r2SCAN run on Zn₄KAsO₃ (P6̄m2) finished: theoretical energy gap = 0.25 eV
PBEsol run on K₃Rb₂Cl₅ (C2/m), -1% biaxial strain in the (001) plane finished: average electron effective mass = 0.37 m0
PBEsol run on TiCo2Al (P4/mmm) finished: density of electronic states g(E) within roughly 0.2 eV on either side of the Fermi level = 0.601 states/eV per atom, average band velocity magnitude at EF = 2.960 10⁵ m/s, spin polarization near the Fermi level = 31.55 %, largest local magnetic moment (spin contribution) = 0.463 μ_B [expt.: TiCo2Al (Fm-3m): ordered moment 0.35 μB (for Co)]
PBE run on WMo2Ni2 (C2/m), -2% uniaxial strain along [100] finished: a-axis lattice constant = 8.629 Å, lattice constant b = 2.643 Å, unit cell dimension c = 6.696 Å, D_calc = 11.84 g/cm^3, mean distance to the closest neighbouring atom = 2.569 Å, shortest Mo nearest-neighbour distance = 2.554 Å
PBEsol run on MoWN₂ (P6₃/mmc) finished: density of electronic states g(E) within roughly 0.2 eV on either side of the Fermi level = 0.364 states/eV per atom
LDA (VWN) run on Ge₃HfO₈ (Immm) finished: theoretical direct band gap = 1.565 eV
PBEsol run on Zn₃Pt₂ (P6₃/mmc) finished: B0 = 125 GPa
PBE run on manganese orthotellurate (Mn₃TeO₆) (R3̄), +1% biaxial strain in the (0001) plane (remark: not the ground state) finished: a-axis lattice constant = 9.028 Å, unit cell dimension c = 10.73 Å, D_calc = 5.109 g/cm^3, mean distance to the closest neighbouring atom = 2.012 Å, shortest O nearest-neighbour distance = 1.973 Å, longest O–neighbour distance in the first coordination sphere = 2.269 Å [expt.: unstrained Mn3TeO6 (Mg3TeO6 type, R-3): density 5.31 g/cm³ (X-ray density); unstrained Mn3TeO6 (R-3): a = 8.852, c = 10.65 Å (5 K, neutron powder diffraction)]
EAM (force field) run on Ni₃PtFe₄ (P4/mmm), +2.25% shear strain between [001] and [110] finished: strain-induced change in total energy = 1.753 meV per atom, τ = 2.171 GPa
PBE run on NbNi₃Li₂O₈ (P6₃mc), -4.5% biaxial strain in the (0001) plane, other dimensions held finished: largest local magnetic moment (spin contribution) = 0.705 μ_B, strain-induced change in total energy = 48.52 meV per atom, direction-averaged in-plane stress σip (positive for tension) = -18.59 GPa
SevenNet-0 (machine-learned potential) run on anatase hafnium oxide finished: G_Hill = 48.04 GPa, VRH Young's modulus = 132.0 GPa, elastic stiffness coefficient c11 = 325.1 GPa, elastic stiffness coefficient c12 = 93.21 GPa, elastic stiffness coefficient c13 = 133.3 GPa, elastic stiffness coefficient c33 = 215.3 GPa [expt.: HfO2 (P21/c): shear modulus 109.2 GPa (powder, sonic resonance at room temperature); HfO2 (monoclinic, P21/c): Young's modulus 246 GPa (ceramic, 298 K)]
SevenNet-0 (machine-learned potential) run on Ag3Ga (Pm-3m) finished: lowest Γ-point phonon frequency excluding acoustic modes (imaginary reported as negative) = 69.82 cm^-1
PBE run on Cd₂RhMn (Fm3̄m) finished: a-axis lattice constant = 6.502 Å, D_calc = 9.245 g/cm^3, mean distance to the closest neighbouring atom = 2.816 Å
rev-vdW-DF2 run on Ta₂W₂STe₇ (Cm) finished: average Ta-site bond length (6 nearest neighbors) = 2.758 Å
PBE+D3(BJ) run on zinc-blende magnesium telluride finished: G_Hill = 11.59 GPa, VRH Young's modulus = 31.55 GPa, elastic stiffness coefficient c11 = 46.76 GPa, elastic stiffness coefficient c12 = 33.38 GPa, elastic stiffness coefficient c44 = 16.75 GPa
PBEsol run on CoFe (P2/c) finished: cell volume per atom = 10.9 Å³/atom [expt.: CoFe (Pm-3m): volume 11.66 Å³/atom (diffraction)]
PBE+D3(BJ) run on HfSSe (C2/m), +3.6% shear strain between [010] and [100] finished: harmonic mean of the directional hole effective masses = 0.275 m0, strain-induced change in total energy = 1.642 meV per atom, τ = 0.648 GPa
r2SCAN run on GaInO₃ (Cm), -3.6% uniaxial strain along [010] finished: harmonic mean of the directional hole effective masses = 3.857 m0
PBEsol run on Cd4ZnSe5 (I-4m2) finished: average electron effective mass = 0.06 m0
PBE0 run on zinc telluride (ZnTe), -1.2% biaxial strain in the (001) plane finished: theoretical direct band gap = 2.566 eV [expt.: unstrained ZnTe (cubic, F-43m): band gap 2.2 eV (298 K)]
r2SCAN+D4 run on GaBNSb (P6̄m2) finished: cell volume per atom = 19.0 Å³/atom
PBE run on B₄AsSb₃ (P4̄m2) finished: harmonic mean of the directional hole effective masses = 0.210 m0
PBE run on Cd₇S₆Se (R3m) finished: average electron effective mass = 0.10 m0
PBEsol run on NaNiSe2 (C2/c), -1% biaxial strain in the (001) plane finished: cell volume per atom = 20.4 Å³/atom
r2SCAN run on NiHfSi (F4̄3m) finished: theoretical direct band gap = 1.416 eV
PBEsol run on 4H-SiC (P63mc), started as P63mc (form 1) finished: cell volume per atom = 10.4 Å³/atom [expt.: SiC (R3m): volume 10.35 Å³/atom (diffraction)]
r2SCAN run on Sr2H3I (P-3m1) finished: average electron effective mass = 0.57 m0
PET-OMat-S (machine-learned potential) run on AlGaN₂ (P3m1), -2% biaxial strain in the (0001) plane finished: lowest Γ-point phonon frequency excluding acoustic modes (imaginary reported as negative) = 179.5 cm^-1
PBE run on B2 ScRu (Pm-3m) finished: density of electronic states g(E) within roughly 0.2 eV on either side of the Fermi level = 0.968 states/eV per atom, average band velocity magnitude at EF = 4.952 10⁵ m/s
HSE06 run on lanthanum oxyiodide (LaOI) (P4/nmm) finished: theoretical direct band gap = 4.460 eV [expt.: optical gap 4.82 eV (powder, diffuse reflectance edge)]
SevenNet-0+D3(BJ) (machine-learned potential) run on SnSiO₄ (I4₁md) finished: cell volume per atom = 10.1 Å³/atom
PBEsol+D3(BJ) run on Al₃InZn₂O₈ (Cm) finished: E_form = -2.37 eV/atom